DFT results

Boltzmann equation in r²SCAN predicts that Ag$_{2}$GeMgTe$_{4}$ [I$\bar{4}$] has a proportion of κ$_{L}$ due to wave-like phonon tunnelling at room temperature (Boltzmann equation, r2SCAN) of 7.63 %, a κ$_{L}$,max/κ$_{L}$,min at room temperature (r2SCAN, BTE) of 1.01, a 300 K lattice thermal conductivity (LTC) in the lowest-κ direction from r2SCAN Boltzmann transport calculations of 1.03 W/(m K), a mean phonon Γ/ω at room temperature (r2SCAN BTE) of 3.99 % and a Tr(κ$_{L}$)/3 at room temperature from DFT (r2SCAN) and the Boltzmann transport equation of 1.04 W/(m K).
Boltzmann equation in r²SCAN gives AuB$_{2}$Be$_{4}$Cu$_{9}$S$_{20}$Si$_{4}$ [I$\bar{4}$] a proportion of κ$_{L}$ due to wave-like phonon tunnelling at room temperature (Boltzmann equation, r2SCAN) of 28.06 %, a κ$_{L}$,max/κ$_{L}$,min at room temperature (r2SCAN, BTE) of 1.10, a 300 K lattice thermal conductivity (LTC) in the lowest-κ direction from r2SCAN Boltzmann transport calculations of 1.14 W/(m K), a r2SCAN average phonon linewidth-to-frequency ratio at room temperature of 3.0 % and a lattice thermal conductivity (κ$_{xx}$ + κ$_{yy}$ + κ$_{zz}$)/3 at room temperature in r2SCAN of 1.22 W/(m K).
Boltzmann equation in r²SCAN+rVV10 predicts that BaHgMgSb$_{2}$ [P3m1] has a proportion of κ$_{L}$ due to wave-like phonon tunnelling at room temperature (Boltzmann equation, r2SCAN) of 4.25 % and a mean phonon Γ/ω at room temperature (r2SCAN BTE) of 2.88 %.
Boltzmann equation in r²SCAN+rVV10 predicts that Sn2As3P [Pbam] has a proportion of κ$_{L}$ due to wave-like phonon tunnelling at room temperature (Boltzmann equation, r2SCAN) of 0.77 %, a κ$_{L}$,max/κ$_{L}$,min at room temperature (r2SCAN, BTE) of 16.71, a 300 K lattice thermal conductivity (LTC) in the lowest-κ direction from r2SCAN Boltzmann transport calculations of 1.07 W/(m K), a mean phonon Γ/ω at room temperature (r2SCAN BTE) of 0.56 % and a Tr(κ$_{L}$)/3 at room temperature from DFT (r2SCAN) and the Boltzmann transport equation of 7.31 W/(m K).
Boltzmann equation in r²SCAN gives MgSi10C10 [R3m] a proportion of κ$_{L}$ due to wave-like phonon tunnelling at room temperature (Boltzmann equation, r2SCAN) of 0.23 %, a lattice thermal conductivity anisotropy κ$_{max}$/κ$_{min}$ at room temperature (r2SCAN) of 2.7, a smallest principal value of the lattice thermal conductivity tensor at room temperature calculated with the r²SCAN functional of 50.55 W/(m K), a r2SCAN average phonon linewidth-to-frequency ratio at room temperature of 0.2 % and a Tr(κ$_{L}$)/3 at room temperature from DFT (r2SCAN) and the Boltzmann transport equation of 109.25 W/(m K).
Boltzmann equation in r²SCAN predicts that GeSnTe$_{2}$ [Cc] has a proportion of κ$_{L}$ due to wave-like phonon tunnelling at room temperature (Boltzmann equation, r2SCAN) of 9.18 %, a κ$_{L}$,max/κ$_{L}$,min at room temperature (r2SCAN, BTE) of 1.53, a 300 K lattice thermal conductivity (LTC) in the lowest-κ direction from r2SCAN Boltzmann transport calculations of 1.09 W/(m K), a mean phonon Γ/ω at room temperature (r2SCAN BTE) of 2.58 % and a Tr(κ$_{L}$)/3 at room temperature from DFT (r2SCAN) and the Boltzmann transport equation of 1.46 W/(m K).
Boltzmann equation in r²SCAN predicts that eulytite-type bismuth germanate has a proportion of κ$_{L}$ due to wave-like phonon tunnelling at room temperature (Boltzmann equation, r2SCAN) of 22.00 %, a κ$_{L}$,max/κ$_{L}$,min at room temperature (r2SCAN, BTE) of 1.00, a smallest principal value of the lattice thermal conductivity tensor at room temperature calculated with the r²SCAN functional of 1.90 W/(m K), a mean phonon Γ/ω at room temperature (r2SCAN BTE) of 2.85 % and a Tr(κ$_{L}$)/3 at room temperature from DFT (r2SCAN) and the Boltzmann transport equation of 1.93 W/(m K). In the lab, Bi4Ge3O12 (I-43d) shows a thermal conductivity of 2.59 W/(m K) (eulytine, single crystal, 300 K).
Boltzmann equation in r²SCAN gives As$_{2}$O$_{8}$SrZn$_{2}$ [P2$_{1}$/c] a proportion of κ$_{L}$ due to wave-like phonon tunnelling at room temperature (Boltzmann equation, r2SCAN) of 30.30 % and a r2SCAN average phonon linewidth-to-frequency ratio at room temperature of 3.6 %.
Boltzmann equation in r²SCAN gives Al$_{3}$O$_{6}$Y [C2/c] a proportion of κ$_{L}$ due to wave-like phonon tunnelling at room temperature (Boltzmann equation, r2SCAN) of 7.95 %, a κ$_{L}$,max/κ$_{L}$,min at room temperature (r2SCAN, BTE) of 1.33, a 300 K lattice thermal conductivity (LTC) in the lowest-κ direction from r2SCAN Boltzmann transport calculations of 7.42 W/(m K), a mean phonon Γ/ω at room temperature (r2SCAN BTE) of 1.50 %, a Tr(κ$_{L}$)/3 at room temperature from DFT (r2SCAN) and the Boltzmann transport equation of 8.31 W/(m K) and an average lattice thermal conductivity at room temperature for a grain size of 20 nm (r2SCAN) of 3.8 W/(m K).
Boltzmann equation in r²SCAN gives NbFeSb (niobium iron antimonide) [F$\bar{4}$3m] a proportion of κ$_{L}$ due to wave-like phonon tunnelling at room temperature (Boltzmann equation, r2SCAN) of 0.00 %, a κ$_{L}$,max/κ$_{L}$,min at room temperature (r2SCAN, BTE) of 1.00, a 300 K lattice thermal conductivity (LTC) in the lowest-κ direction from r2SCAN Boltzmann transport calculations of 30.50 W/(m K), a mean phonon Γ/ω at room temperature (r2SCAN BTE) of 0.50 % and a lattice thermal conductivity (κ$_{xx}$ + κ$_{yy}$ + κ$_{zz}$)/3 at room temperature in r2SCAN of 30.5 W/(m K). Experimentally, it has a thermal conductivity of 14 W/(m K) (polycrystal, 295 K, laser flash).
Boltzmann equation in r²SCAN gives CaO$_{6}$Pt$_{3}$ [C2/m] a proportion of κ$_{L}$ due to wave-like phonon tunnelling at room temperature (Boltzmann equation, r2SCAN) of 0.85 %, a κ$_{L}$,max/κ$_{L}$,min at room temperature (r2SCAN, BTE) of 4.53, a 300 K lattice thermal conductivity (LTC) in the lowest-κ direction from r2SCAN Boltzmann transport calculations of 5.97 W/(m K), a mean phonon Γ/ω at room temperature (r2SCAN BTE) of 0.84 % and a Tr(κ$_{L}$)/3 at room temperature from DFT (r2SCAN) and the Boltzmann transport equation of 18.37 W/(m K).
Boltzmann equation in r²SCAN+rVV10 predicts that MoS$_{2}$Te$_{2}$W [Pmma] has a proportion of κ$_{L}$ due to wave-like phonon tunnelling at room temperature (Boltzmann equation, r2SCAN) of 0.00 %, a κ$_{L}$,max/κ$_{L}$,min at room temperature (r2SCAN, BTE) of 16.99, a lattice thermal conductivity along the least conductive direction at room temperature (dispersion-corrected r2SCAN) of 2.38 W/(m K), a mean relative phonon linewidth at room temperature (dispersion-corrected r2SCAN) of 0.3 % and a Tr(κ$_{L}$)/3 at room temperature from DFT (r2SCAN) and the Boltzmann transport equation of 25.43 W/(m K).
Boltzmann equation in r²SCAN predicts that ZnPt2O5 [Pmn21] has a proportion of κ$_{L}$ due to wave-like phonon tunnelling at room temperature (Boltzmann equation, r2SCAN) of 0.87 %, a κ$_{L}$,max/κ$_{L}$,min at room temperature (r2SCAN, BTE) of 5.33, a 300 K lattice thermal conductivity (LTC) in the lowest-κ direction from r2SCAN Boltzmann transport calculations of 11.28 W/(m K), a mean phonon Γ/ω at room temperature (r2SCAN BTE) of 0.51 % and a lattice thermal conductivity (κ$_{xx}$ + κ$_{yy}$ + κ$_{zz}$)/3 at room temperature in r2SCAN of 32.2 W/(m K).
Boltzmann equation in r²SCAN+rVV10 predicts that HgMg$_{3}$Se$_{4}$ [P$\bar{4}$3m] has a proportion of κ$_{L}$ due to wave-like phonon tunnelling at room temperature (Boltzmann equation, r2SCAN) of 3.76 %, a κ$_{L}$,max/κ$_{L}$,min at room temperature (r2SCAN, BTE) of 1.00, a 300 K lattice thermal conductivity (LTC) in the lowest-κ direction from r2SCAN Boltzmann transport calculations of 3.09 W/(m K), a mean phonon Γ/ω at room temperature (r2SCAN BTE) of 1.80 % and a Tr(κ$_{L}$)/3 at room temperature from DFT (r2SCAN) and the Boltzmann transport equation of 3.09 W/(m K).
Boltzmann equation in r²SCAN predicts that In2Ga4O9 [P-3c1] has a proportion of κ$_{L}$ due to wave-like phonon tunnelling at room temperature (Boltzmann equation, r2SCAN) of 10.03 %, a κ$_{L}$,max/κ$_{L}$,min at room temperature (r2SCAN, BTE) of 1.37, a smallest principal value of the lattice thermal conductivity tensor at room temperature calculated with the r²SCAN functional of 6.30 W/(m K), a mean phonon Γ/ω at room temperature (r2SCAN BTE) of 2.33 % and a Tr(κ$_{L}$)/3 at room temperature from DFT (r2SCAN) and the Boltzmann transport equation of 7.12 W/(m K).
Boltzmann equation in r²SCAN predicts that AlBeNO$_{3}$Si [Pca2$_{1}$] has a proportion of κ$_{L}$ due to wave-like phonon tunnelling at room temperature (Boltzmann equation, r2SCAN) of 3.00 %, a κ$_{L}$,max/κ$_{L}$,min at room temperature (r2SCAN, BTE) of 1.88, a 300 K lattice thermal conductivity (LTC) in the lowest-κ direction from r2SCAN Boltzmann transport calculations of 13.51 W/(m K), a mean phonon Γ/ω at room temperature (r2SCAN BTE) of 1.00 %, a Tr(κ$_{L}$)/3 at room temperature from DFT (r2SCAN) and the Boltzmann transport equation of 19.47 W/(m K) and an average lattice thermal conductivity at room temperature for a grain size of 20 nm (r2SCAN) of 5.9 W/(m K).